litharge (lead(II) oxide); r²SCAN+rVV10; volume 20 Å³ per atom; vs experimental value: volume 19.65 Å³/atom (30 K, diffraction)
Ta2NbC3 (space group P4/nmm); r2SCAN meta-GGA; volume 11 Å³ per atom
TaCu2 (space group P63/mmc); PET-OMat-S (machine-learned potential); volume 14 Å³ per atom
MoSiN2 (space group #156); OFR2; volume 10 Å³ per atom
Zr2In2Ag2Te5Se (space group #6); PET-MAD-S 1.6 (machine-learned potential); volume 29 Å³ per atom
Al3Co4Si4 (space group I-43m); MS-B86bl; volume 14 Å³ per atom
In4P2AsSb (space group #156), at 1 GPa; DFT (PBEsol); volume 28 Å³ per atom
calcium bismuth oxide (CaBiO3) (space group #146); DFT (PBEsol); volume 15 Å³ per atom